[TPSS] BaMg2Pb2 (P4/nmm), +1.5% biaxial (001) strain at constant perpendicular cell length (remark: doubtful): average DOS within approximately ±0.2 eV of the Fermi level = 0.266 states/eV per atom
[MS2] Ag4AsCl (R-3m): average DOS within approximately ±0.2 eV of the Fermi level = 0.188 states/eV per atom
[MS2] iron monoxide (FeO) (Fm-3m): average DOS within approximately ±0.2 eV of the Fermi level = 0.598 states/eV per atom, mean carrier speed at the Fermi energy = 3.396 10⁵ m/s, degree of spin polarisation around EF = -98.78 %, largest local spin magnetic moment μ_spin = 3.603 μ_B; vs expt.: ordered moment = 4.03 μB (for Fe, for the composition Fe₀.₉₉O, at 8 K, by neutron diffraction, on a powder)
[r²SCAN+rVV10] Ti2CN (R-3m), at a pressure of 10 GPa: average DOS within approximately ±0.2 eV of the Fermi level = 0.305 states/eV per atom, mean carrier speed at the Fermi energy = 6.483 10⁵ m/s
[DFT-PBE] In2NP (R3m): average DOS within approximately ±0.2 eV of the Fermi level = 0.127 states/eV per atom
[DFT-PBE] rock-salt YSe (Fm-3m), -3% biaxial strain in the (001) plane: average DOS within approximately ±0.2 eV of the Fermi level = 0.480 states/eV per atom, mean carrier speed at the Fermi energy = 8.435 10⁵ m/s, elastic strain energy = 31.48 meV atom⁻¹, half-trace of the in-plane stress tensor (compression negative) = -7.627 GPa
[DFT-PBEsol] Ti2Ru4PtAl3 (R3m), +3% axial strain in the [0001] direction: average DOS within approximately ±0.2 eV of the Fermi level = 0.359 states/eV per atom
[PBEsol+SOC] PtAu (P4/mmm), biaxial ε∥ = -0.5%, (110) plane: average DOS within approximately ±0.2 eV of the Fermi level = 0.736 states/eV per atom, mean carrier speed at the Fermi energy = 5.100 10⁵ m/s
[DFT-PBE] Pt3Pb2TeS (R3m), biaxial ε∥ = +0.75%, (0001) plane (remark: doubtful): average DOS within approximately ±0.2 eV of the Fermi level = 0.265 states/eV per atom
[revTPSS] Mg3Ag4In (R-3m), biaxial ε∥ = +1%, (0001) plane: average DOS within approximately ±0.2 eV of the Fermi level = 0.254 states/eV per atom
[DFT-PBE] La2TiFeO6 (P4/mmm): average DOS within approximately ±0.2 eV of the Fermi level = 0.331 states/eV per atom, degree of spin polarisation around EF = -38.73 %, largest local spin magnetic moment μ_spin = 2.778 μ_B
[WC] Sn2CGe (R3m): average DOS within approximately ±0.2 eV of the Fermi level = 0.182 states/eV per atom, mean carrier speed at the Fermi energy = 4.395 10⁵ m/s
[DFT-PBE] hcp titanium, +2.4% biaxial (0001) strain at constant perpendicular cell length: average DOS within approximately ±0.2 eV of the Fermi level = 1.146 states/eV per atom, mean carrier speed at the Fermi energy = 2.629 10⁵ m/s, elastic strain energy = 15.74 meV atom⁻¹, half-trace of the in-plane stress tensor (compression negative) = 5.541 GPa
[DFT-PBE] PtCu2 (Fm-3m) (remark: doubtful): average DOS within approximately ±0.2 eV of the Fermi level = 0.421 states/eV per atom, mean carrier speed at the Fermi energy = 3.037 10⁵ m/s
[WC] PtCoNi6 (P4/mmm): average DOS within approximately ±0.2 eV of the Fermi level = 1.439 states/eV per atom, degree of spin polarisation around EF = -70.53 %, largest local spin magnetic moment μ_spin = 1.799 μ_B
[vdW-DF-cx] Ti2GeSi3 (C2), -1.5% biaxial strain in the (001) plane: average DOS within approximately ±0.2 eV of the Fermi level = 0.366 states/eV per atom